Simulation summary

copper indium oxide (R3m) / PBE / a-axis lattice constant: 3.476 Å / lattice constant c: 16.37 Å / mass density: 6.119 g/cm^3 / average nearest-neighbor distance ⟨dNN⟩: 2.077 Å / shortest bond length from In to its first coordination sphere: 2.118 Å / maximum first-shell In–neighbour separation r_max: 2.140 Å
InGa5N6 (Cm), on the lattice of InAl5N6 / r2SCAN / average electron effective mass: 0.19 m_0
Li3Fe3NiO8 (R-3m) / HSE06 / computed band gap: 1.96 eV
Na2MgZnAs2 (P-4m2), +2% biaxial strain in the (001) plane / PET-MAD-S 1.6 (machine-learned potential) / wavenumber of the lowest-lying optical phonon at the Brillouin zone centre (negative if imaginary): 94.58 1/cm
Y3InN4 (Pm-3m) / PET-OMAD-S (machine-learned potential) / formation enthalpy: -1.34 eV per atom
Sn2TeS (P4/mmm) / PBE / volume per atom: 29.6 Å3/atom
strontium titanate (Amm2), lattice fixed to that of BaTiO3 / GW (G0W0@PBE) / computed band gap: 4.19 eV; vs measured: SrTiO3 (perovskite): band gap 3.2 eV (n-type anode, band-gap light photon energy)
SnWO5 (I4mm) / r2SCAN (remark: doubtful: it includes the strain energy of another functional's geometry) / formation enthalpy: -1.84 eV per atom
Sc2PtPdBi2 (R3m) / SevenNet-0 (machine-learned potential) (remark: without LO-TO splitting) / highest Γ-point phonon frequency: 169 1/cm
LiPt6Pd (P4/mmm), -3% uniaxial strain parallel to [001] / PBE / average transverse strain: 1.183 %
wurtzite cadmium selenide, +2% uniaxial strain parallel to [0001] / PET-OMat-S (machine-learned potential) / wavenumber of the lowest-lying optical phonon at the Brillouin zone centre (negative if imaginary): 37.65 1/cm
cobalt (Fm-3m) / AM05 / electronic DOS in a window of about ±0.2 eV centered on the Fermi energy: 1.146 states/eV per atom / average electron speed at the Fermi level: 3.731 10⁵ m/s / electron spin polarization in an energy window around EF: -73.49 % / highest spin magnetic moment among all atomic sites: 1.578 Bohr magnetons; vs measured: Co (cubic close-packed (fcc), nanocrystalline, Fm-3m): ordered moment 1.8 μB (film, 21.6 nm, for Co, 300 K, SQUID magnetometry)
TaVNbCN2 (Amm2) / PBEsol / electronic DOS in a window of about ±0.4 eV centered on the Fermi energy: 0.305 states/eV per atom
MgGeSn2N4 (C2), shear strain of +1.5% between the [001] and [010] directions / r²SCAN+rVV10 / computed band gap: 1.10 eV
TaNb2CN2 (P3m1) / LAK / electronic DOS in a window of about ±0.2 eV centered on the Fermi energy: 0.400 states/eV per atom
fersmite (calcium metaniobate), under biaxial strain of +1.5% in the (001) plane, other dimensions fixed / LDA / average nearest-neighbor distance ⟨dNN⟩: 1.910 Å / shortest bond length from O to its first coordination sphere: 1.788 Å / maximum first-shell O–neighbour separation r_max: 2.057 Å